Crystal & Space group & System & Functional & Remark & Result & experiment \\
\hline
Li$_2$SiF$_6$ & No. 162 & - & DFT (r2SCAN) & - & lowest zone-centre optic mode frequency (negative when imaginary) 165.1 cm-1; average electronic part of the relative permittivity 2.000; long-wavelength refractive index n$_∞$ averaged over polarisation directions 1.414; optical anisotropy Δn (n$_e$ − n$_o$) 0.001 & - \\
Cu$_4$BP & No. 123 & - & SevenNet-l3i5 (machine-learned potential) & - & lowest zone-centre optic mode frequency (negative when imaginary) 106.8 cm-1 & - \\
CrNi$_2$ & No. 71 & fixed MoNi$_2$ cell & HISS & - & average DOS within approximately ±0.2 eV of the Fermi level 0.622 states/eV per atom; Fermi velocity averaged over the Fermi surface 4.777 10⁵ m/s & - \\
Co$_2$Al$_2$Si & No. 164 & -2% strain applied along the [0001] axis & DFT-PBEsol & without LO-TO splitting & highest Γ-point phonon frequency 419 cm-1 & - \\
MgCdZn$_2$S$_4$ & No. 111 & +2% (001) biaxial strain & DFT (r2SCAN) & - & elastic strain energy 3.654 meV/atom; average in-plane normal stress (+ tensile, − compressive) 1.321 GPa & - \\
IrB4 & R-3m & - & optB88-vdW & doubtful: it includes the strain energy of another functional's geometry & enthalpy of formation 0.12 eV/atom & - \\
TiAuZn$_4$ & No. 191 & fixed ZrAuZn$_4$ cell & PBEsol+DMFT & - & largest screened d-shell local moment in the paramagnetic phase 0.461 μB; largest instantaneous d-shell moment m$_{inst}$ 1.852 μB; quasiparticle mass enhancement 1.309 & - \\
SrPd$_5$ & No. 191 & - & PET-OMat-S (machine-learned potential) & - & enthalpy of formation -0.37 eV/atom & - \\
CdZn$_3$O$_4$ & No. 25 & - & DFT (r2SCAN) & - & volumetric mass density 6.057 g cm⁻³; average nearest-neighbour interatomic distance 1.997 angstrom; a 3.289 angstrom; lattice parameter b 6.662 angstrom; c 4.661 angstrom; average distance from the O site to its 4 nearest neighbors 2.029 angstrom & - \\
Cu2CdSnSSe3 & Cm & - & HISS & - & theoretical energy gap 1.35 eV & - \\
TaNb$_3$N$_4$ & No. 8 & - & r2SCAN+rVV10 & - & theoretical energy gap 0.59 eV & - \\
B$_5$N$_2$P$_2$As & No. 44 & - & DFT (LDA) & - & harmonic average of the effective mass of holes over crystal directions 0.285 m_e & - \\
Al$_3$Ga$_2$Sb$_2$As$_3$ & No. 8 & - & DFT (r2SCAN) & - & harmonic average of the effective mass of holes over crystal directions 0.198 m_e; ω$_{max}$(Γ) of the simulation cell 354.7 cm-1; enthalpy of mixing ΔH$_{mix}$ from the Cm end members Al$_5$Sb$_2$As$_3$ and Ga$_5$Sb$_2$As$_3$ -11.64 meV/atom & - \\
Rb$_2$AuInBr$_4$ & No. 10 & - & DFT (r2SCAN) & - & theoretical smallest direct gap 2.941 eV & - \\
CaAl$_2$Te$_4$ & No. 125 & -0.5% (001) biaxial strain & DFT (r2SCAN) & - & lowest zone-centre optic mode frequency (negative when imaginary) 44.16 cm-1; average electronic part of the relative permittivity 7.018; long-wavelength refractive index n$_∞$ averaged over polarisation directions 2.649 & - \\
hexagonal Gd$_2$O$_3$ & No. 164 & -1.2% (10$\bar{1}$0) biaxial strain & HISS & - & lowest zone-centre optic mode frequency (negative when imaginary) 109.6 cm-1 & - \\
Ga$_2$TeSe & No. 187 & - & DD-r2SCANH+SOC & - & theoretical smallest direct gap 1.146 eV & GaTe0.5Se0.5 (alloy, monoclinic, C2/m): band gap 1.8 eV (nanostructure, photoluminescence) \\
Ta$_3$Au & No. 123 & - & PET-OMAD-S (machine-learned potential) & without LO-TO splitting & highest Γ-point phonon frequency 175 cm-1 & - \\
Nb$_6$CN$_2$ & No. 149 & - & hybrid DFT (HSE06) & - & enthalpy of formation -0.95 eV/atom & - \\
Hg$_4$ZnS$_5$ & No. 119 & fixed Cd$_4$ZnS$_5$ cell & SevenNet-0 (machine-learned potential) & - & lowest zone-centre optic mode frequency (negative when imaginary) 18.17 cm-1 & - \\
ScNi$_4$Ga & No. 65 & - & DFT (LDA) & - & enthalpy of formation -0.50 eV/atom & - \\
MnRu$_2$Sn & No. 225 & - & DFT (r2SCAN) & not the ground state & enthalpy of formation -0.20 eV/atom & - \\
FrFeF$_6$ & No. 166 & - & r2SCAN+rVV10 & doubtful & harmonic average of the effective mass of holes over crystal directions 5.370 m_e & - \\
Hf$_2$ZrTiO$_8$ & No. 35 & -1.2% (001) biaxial strain & HSEsol & - & theoretical smallest direct gap 4.410 eV; elastic strain energy 4.274 meV/atom; average in-plane normal stress (+ tensile, − compressive) -4.910 GPa & - \\
Cd3ZnSe4 & R3m & - & hybrid DFT (HSE06) & - & theoretical energy gap 1.55 eV & - \\
AlPbTe$_3$ & No. 162 & - & rVV10 & - & enthalpy of formation -0.12 eV/atom & - \\
SrMgZrPt$_2$ & No. 119 & - & r2SCAN+SOC & - & mean atomic volume 22.6 Å3/atom & - \\
Sc$_6$RhP$_2$ & No. 189 & - & DFT-PBEsol & - & elastic constant C$_{33}$ 131.2 GPa; elastic constant C$_{44}$ 65.47 GPa; Voigt-Reuss-Hill Poisson ratio ν$_{VRH}$ 0.302; v$_L$ (polycrystal) 5.988 km s⁻¹; S-wave velocity of the polycrystalline material 3.188 km s⁻¹; Debye characteristic temperature from elastic data 400.4 K & - \\
MgCd$_3$S$_4$ & No. 156 & - & SCAN+rVV10 & - & mean atomic volume 24.3 Å3/atom & - \\
Nb$_5$C$_2$N$_3$ & No. 187 & - & LAK & - & mean atomic volume 11.4 Å3/atom & - \\
CuCoPd$_2$As$_2$ & No. 115 & - & DFT (r2SCAN) & - & average DOS within approximately ±0.2 eV of the Fermi level 0.518 states/eV per atom; spin polarisation near the Fermi level 25.87 %; largest local magnetic moment (spin contribution) 1.116 μB & - \\
SnGe & No. 44 & - & SevenNet-l3i5 (machine-learned potential) & without LO-TO splitting & highest Γ-point phonon frequency 215 cm-1 & - \\